| Crystal | Symmetry | Method | Result | experiment |
|---|---|---|---|---|
| CaNbSbO$_6$ | P$\bar{3}$1c | DFT-r2SCAN | bulk/shear modulus ratio 2.12; speed of longitudinal sound waves 6.02 km/s; shear sound velocity 3.24 km/s; Debye sound velocity v$_D$ 3.62 km/s; Debye temperature 454 K; minimum lattice contribution to the thermal conductivity 1.2 W/(m K) | - |
| Ba2CaCr2O6 | I4/mmm | r2SCAN+U shifted to the HSE06 gap | theoretical absorption threshold measured from the band-gap energy 0.04 eV; absorption threshold for vertical transitions at α = 10 μm⁻¹ 3.81 eV; direct optical absorption coefficient α at λ = 589 nm 0.00 per μm; ideal solar cell efficiency for a 0.5 μm thick absorber with direct absorption only 18.9 % | - |
| K$_2$MnCl$_2$F$_4$ | I4/mmm | r2SCAN+U | electron DOS effective mass 2.0 m_0; effective density of states in the conduction band at room temperature 7.1e+19 cm^-3; E(next same-spin CB) − E(lowest CB) 1.01 eV; separation between the spin-up and spin-down conduction band minima 1.70 eV; hole mass 8.4 m_0; density-of-states mass m$_d$* for holes 7.4 m_0 | - |
| C$_{14}$H$_8$CuN$_6$O$_2$ | P$\bar{1}$ | r2SCAN+rVV10 | volume per atom 10.1 Å3/atom | volume 10.46 Å³/atom (100 K, diffraction) |
| BaYPuO$_6$ | P$\bar{3}$1c | r2SCAN+U | Ba 5p orbital occupancy per atom 5.9; barycentre of the filled part of the Ba 5p band referenced to the valence band edge E$_v$ -10.20 eV; Y 4d orbital occupancy per atom 1.1; barycentre of the filled part of the Y 4d band referenced to the valence band edge E$_v$ -2.16 eV; Pu 6d orbital occupancy per atom 1.6; barycentre of the filled part of the Pu 6d band referenced to the valence band edge E$_v$ -3.04 eV | - |
| Ba2MgSb2 | Ibam | r2SCAN+rVV10 | ΔH$_f$ -1.17 eV/atom | - |
| TiNb$_2$Ir$_9$ | P4/mmm | DFT-r2SCAN | interband imaginary permittivity ε″ at 0.5 eV 22; interband imaginary permittivity ε″ at 0.75 eV 25; interband imaginary permittivity ε″ at 1 eV 35; interband imaginary permittivity ε″ at 1.25 eV 41; interband imaginary permittivity ε″ at 1.5 eV 24; interband imaginary permittivity ε″ at 2 eV 43 | - |
| BiNiSe | Pmn2$_1$ | DFT-r2SCAN | principal EFG component V$_{zz}$ at the Bi site 68.7 ×10²¹ V/m²; EFG asymmetry parameter η at the Bi site 0.10; Bi NQCC (absolute value) 701 MHz; highest pure quadrupole resonance frequency of bismuth 117 MHz; principal EFG component V$_{zz}$ at the Ni site 2.07 ×10²¹ V/m²; EFG asymmetry parameter η at the Ni site 0.43 | - |
| Ca2YScTe4 | P2/m | r2SCAN+rVV10 | theoretical energy gap including spin-orbit interaction 0.00 eV | - |
| Ni$_9$AlB$_8$ | Cmcm | DFT-r2SCAN | G-modulus 99.9 GPa; Young's modulus 265 GPa; Poisson's ratio 0.33; mass density 7.02 g cm⁻³; bulk modulus 254 GPa; universal anisotropy index A^U 0.14 | - |
| Ti$_3$Ga$_2$N | P4$_1$32 | DFT-r2SCAN | mean Bader effective charge Q$_B$ of Ti 1.22 e; mean Bader effective charge Q$_B$ of Ga -0.90 e; mean Bader effective charge Q$_B$ of N -1.87 e | - |
| GaCrF$_4$ | C2/c | r2SCAN+U | slope of E$_g$ versus pressure -120 meV/GPa; theoretical band gap volume deformation potential 4.74 eV; theoretical V(∂E$_g$^dir/∂V) 4.74 eV; d ln μ/d ln V of the magnetic moment μ 0.02; bulk modulus 39.3 GPa | - |
| Fr2TeS2 | Cmc21 | r2SCAN+rVV10 | mean Bader effective charge Q$_B$ of Fr 0.79 e; mean Bader effective charge Q$_B$ of Te 0.36 e; mean Bader effective charge Q$_B$ of S -0.97 e | - |
| KCdNpCl$_6$ | P$\bar{3}$1c | r2SCAN+U | ΔH$_f$ -2.01 eV/atom | - |
| Ca2NiNb2O8 | C2/c | r2SCAN+U | energy above the convex hull 114 meV atom⁻¹; mass density 4.80 g cm⁻³ | - |
| Ta$_3$Nb$_2$Fe$_2$ | I4/mmm | DFT-r2SCAN | magnetic moment 0.00 μB/atom | - |